DFT (LDA) gives L12 MnNi3 (Pm-3m) (+2% uniaxial strain along [001]) a volume of 10.4 Å^3/atom. In the lab, unstrained MnNi3 (Pm-3m) shows a volume of 11.60 Å³/atom (diffraction).